First-principles data

DFT (PBEsol) run on CuInSe2 (copper indium selenide) (No. 115) (remark: without LO-TO splitting) finished: maximum zone-center phonon frequency (no LO-TO splitting) = 207 1/cm [experiment: CuInSe2 (I-42d): highest zone-centre phonon = 212 cm⁻¹ (unpolarised far-infrared reflectivity)]
HSE06@PBE run on Mo2SeTe3 (P3m1), +1.5% biaxial strain in the (0001) plane finished: calculated min. direct gap = 1.303 eV
PET-OMat-S (machine-learned potential) run on RuCoAs (P4/nmm) finished: Hill-averaged shear modulus GH = 77.65 GPa, E_VRH = 206.9 GPa, C11 = 284.3 GPa, C12 = 159.5 GPa, C13 = 144.6 GPa, C33 = 398.1 GPa
PBE+D3(BJ) run on Sb2Se3 (antimony(III) selenide) (No. 62), -0.75% biaxial strain in the (100) plane finished: longest Se–neighbour distance in the first coordination sphere = 2.782 angstrom, relative change in the (100) interplanar spacing = 0.734 %
rSCAN run on Sn2ZrTiO6 (No. 160) (remark: doubtful: it includes the strain energy of another functional's geometry) finished: relative energy E_rel (reference: P4/mmm structure) = -152.6 meV atom⁻¹
DFT (PBEsol) run on MgCuBi (P4/nmm) finished: density of states within about 0.2 eV of the Fermi energy = 0.196 states/eV per atom
DFT (PBEsol) run on Pb3ZrSn2O9 (No. 123) finished: electron effective mass = 0.34 m₀
SCAN run on O3-sodium cobalt oxide (No. 166), at 5 GPa finished: calculated VBM–CBM gap = 2.14 eV
HSEsol run on SrCaMn2O5 (No. 47) finished: net magnetization = 0.76 μ_B/atom
DFT (PBEsol) run on Ga3Al2InN6 (No. 157) finished: C13 = 97.02 GPa, C33 = 349.4 GPa, C44 = 87.15 GPa, Poisson's ratio (Voigt–Reuss–Hill average) = 0.269, hardness (Vickers, empirical estimate) = 15.13 GPa, speed of sound (longitudinal, polycrystalline) = 7.590 km/s
SevenNet-l3i5 (machine-learned potential) run on ScAlO3 (scandium orthoaluminate) (No. 140) (remark: without LO-TO splitting) finished: maximum zone-center phonon frequency (no LO-TO splitting) = 857 1/cm
DFT (PBEsol) run on W2SSe3, atomically thin sheet, +0.8% uniaxial strain in its plane, at right angles to a shortest lattice vector finished: electron effective mass = 0.41 m₀